B2Co3Zr (P6/mmm, #191) | MACE-MPA-0 (machine-learned potential) | atomic volume 10 Å^3/atom [expt.: volume 10.39 Å³/atom (diffraction)]
LaLi4Rb (P6/mmm, #191) | PET-OMat-S (machine-learned potential) | atomic volume 36 Å^3/atom